Simulation summary

crystal	symmetry	case	theory	remark	result	lab value
InRu4Sc5(110)	P4/mmm	film 6.8 angstroms in thickness	HSE06 hybrid DFT	-	density of states within about 0.2 eV of the Fermi level 0.687 states/eV per atom	-
Pb2AlHf5	-	film, in (101) orientation,, approximately 7 Å thick, with Ge on the outermost Pb sites	HSE06 hybrid DFT	-	density of states within about 0.2 eV of the Fermi level 0.558 states/eV per atom	-
NiLa2(110)	C2/m	film 7.0 angstroms in thickness	HSE06 hybrid DFT	-	density of states within about 0.2 eV of the Fermi level 0.970 states/eV per atom	-
Au2ScSi(110)	Cmcm	film 11.1 angstroms in thickness	r²SCAN+SOC	-	density of states within about 0.2 eV of the Fermi level 0.484 states/eV per atom	-
TaCo2Al	Fm-3m	-	r2SCAN meta-GGA	-	density of states within about 0.2 eV of the Fermi level 0.206 states/eV per atom; mean Fermi velocity 4.962 10⁵ m/s; spin polarisation near the Fermi level 100 %; largest spin moment on one atom 1.167 μB	ordered moment = 0.75 μB (for Co)
Pd4Te	P-421c	-	optB88-vdW	-	density of states within about 0.2 eV of the Fermi level 0.420 states/eV per atom	-
Al2InZn2(100)	I4/mmm	film 4.0 angstroms in thickness	r²SCAN+SOC	doubtful	density of states within about 0.2 eV of the Fermi level 0.558 states/eV per atom	-
VHf3S4Se4	Pm	2D sheet, thickness of 2 layers	DFT-LDA	-	density of states within about 0.2 eV of the Fermi level 0.420 states/eV per atom; spin polarisation near the Fermi level 88.89 %; largest spin moment on one atom 1.033 μB	-
L12 Al3Ti(111)	Pm-3m	film 11.4 angstroms in thickness	LDA (VWN)	-	density of states within about 0.2 eV of the Fermi level 0.397 states/eV per atom	-
Sr2NiCu	R3m	-	r2SCAN meta-GGA	-	density of states within about 0.2 eV of the Fermi level 0.743 states/eV per atom; mean Fermi velocity 4.024 10⁵ m/s	-
CaCs4F5(001)	I4/m	film 4.5 angstroms in thickness	r2SCAN meta-GGA	doubtful	density of states within about 0.2 eV of the Fermi level 0.308 states/eV per atom	-
ZnZr2C(001)	Cmcm	film 6.8 angstroms in thickness	r2SCAN meta-GGA	-	density of states within about 0.2 eV of the Fermi level 0.471 states/eV per atom	-
In2PdZr	P4/mmm	-	rev-vdW-DF2	-	density of states within about 0.2 eV of the Fermi level 0.433 states/eV per atom; mean Fermi velocity 5.892 10⁵ m/s	-
CoMo4Nb5(110)	P4/mmm	film 9.0 angstroms in thickness	DFT (PBEsol)	-	density of states within about 0.2 eV of the Fermi level 0.911 states/eV per atom; spin polarisation near the Fermi level -0.69 %; largest spin moment on one atom 0.907 μB	-
Ir2FeMg(110)	Fm-3m	film 8.5 angstroms in thickness	rVV10	-	density of states within about 0.2 eV of the Fermi level 0.985 states/eV per atom; spin polarisation near the Fermi level 10.80 %; largest spin moment on one atom 2.964 μB; magnetocrystalline anisotropy (positive for an easy axis) 1.166 meV/atom; magnetocrystalline anisotropy per area of the film (positive for an easy axis) 11.21 mJ/m²; orbital moment of the most magnetic element 0.146 μB	-
Ga2Nb3Ti	-	film, in (010) orientation,, thickness ≈ 13 Å, indices referred to the ordered cell, Al substituted for the outermost Ga	HSE06 hybrid DFT	-	density of states within about 0.2 eV of the Fermi level 0.690 states/eV per atom	-
Co3Ni2Si5	P4/mmm	(110) surface, 3.9 Å film	r2SCAN meta-GGA	doubtful	density of states within about 0.2 eV of the Fermi level 0.486 states/eV per atom	-
Co2ZrY	P4/mmm	-	DFT-LDA	-	density of states within about 0.2 eV of the Fermi level 0.914 states/eV per atom; largest spin moment on one atom 0.000 μB	-
YCoSi	P4/nmm	(100) surface, 3.9 Å film	r²SCAN+rVV10	-	density of states within about 0.2 eV of the Fermi level 0.729 states/eV per atom	-
Nb6Ti2Zr	C2/m	-	WC	-	density of states within about 0.2 eV of the Fermi level 1.660 states/eV per atom	-
La3Pt2NiIn3	P-62m	(10-10) surface, 19.7 Å film	DFT (PBEsol)	-	density of states within about 0.2 eV of the Fermi level 0.820 states/eV per atom	-
Zn4Zr5Sc(110)	P4/mmm	film 9.2 angstroms in thickness	HISS	-	density of states within about 0.2 eV of the Fermi level 0.664 states/eV per atom	-
MnTiSb(001)	P4/nmm	film 6.0 angstroms in thickness	GAM	-	density of states within about 0.2 eV of the Fermi level 0.401 states/eV per atom	-
Ti2WO6	-	film, in (10-10) orientation,, thickness ≈ 13 Å, indices referred to the ordered cell, Nb substituted for the outermost Ti	LDA+U	-	density of states within about 0.2 eV of the Fermi level 0.514 states/eV per atom	-